OZn by DFT-LDA (remark: without LO-TO splitting) → highest zone-center phonon 550 cm⁻¹; vs lab value: highest zone-centre phonon 551.7 cm⁻¹ (single crystal, 10 K, inelastic neutron scattering)
Hf5Li (P-62m) by SevenNet-0 (machine-learned potential) → volume 21.0 Å³ per atom
IrCo3GeSi3 (R3), at 1.5 GPa by SevenNet-l3i5 (machine-learned potential) → volume 11.9 Å³ per atom
HfO8Si3 (C2/m) by DFT-LDA → theoretical band gap 3.34 eV
AgMnP (P-62m), keeping the MnNiP lattice by DFT (PBE) → magnetic moment 0.46 μB per atom
O12Ru2Sr6Zn (C2/m), at 9 GPa by PET-OMat-S+D3(BJ) (machine-learned potential) → volume 13.0 Å³ per atom
ilmenite-type MgSnO3 (R-3) by DFT-LDA (remark: without LO-TO splitting) → highest zone-center phonon 633 cm⁻¹
sphalerite-type CdSe by r2SCAN meta-GGA → volume 28.7 Å³ per atom; vs lab value: CdSe (P63mc): volume 28.05 Å³/atom (diffraction)